Computed values

pyrite-type platinum diantimonide (+2% (001) biaxial strain) was studied in PET-OMat-S (machine-learned potential), where its cell volume per atom equals 24.0 Å³/atom. Experimentally, unstrained PtSb2 (Pa-3) has a volume of 22.28 Å³/atom (diffraction).
Within LDA, VNbN2 (space group P3m1, no. 156) (external pressure of 10 GPa) is found to have a density of states within about 0.4 eV of the Fermi energy of 0.556 states/eV per atom.
Within PBE, Pb3Si5 (space group R3m) is found to have a cell volume per atom of 28.0 Å³/atom.
Co2Ni (space group Cm, no. 8) (uniaxial strain ε = +2% along [001]) was studied in vdW-DF-cx, where its net spin moment equals 1.30 μ_B/atom.
Within HSE06@PBE, SnO (space group Pmn21) (-1.2% biaxial strain in the (010) plane) is found to have a computed minimum vertical band gap of 2.690 eV. When unstrained SnO (P4/nmm) is measured, the smallest direct gap is 2.27 eV.
Within WC, CaMnFeP2 (space group I-4m2, no. 119) (+2% (001) biaxial strain) is found to have a density of states within about 0.2 eV of the Fermi energy of 0.819 states/eV per atom, a strain energy Es of 10.36 meV atom⁻¹ and an average in-plane normal stress (+ tensile, − compressive) of 5.843 GPa.
Within LAK, cubic cesium lead bromide (space group Pm-3m, no. 221) (+0.75% (001) biaxial strain) is found to have a cell volume per atom of 43.3 Å³/atom. When unstrained CsPbBr3 (Pm-3m) is measured, the volume is 40.45 Å³/atom (diffraction).
NiAs-type MgS (space group P63/mmc) was studied in PBEsol, where its energy relative to the rock-salt phase equals 28.28 meV atom⁻¹.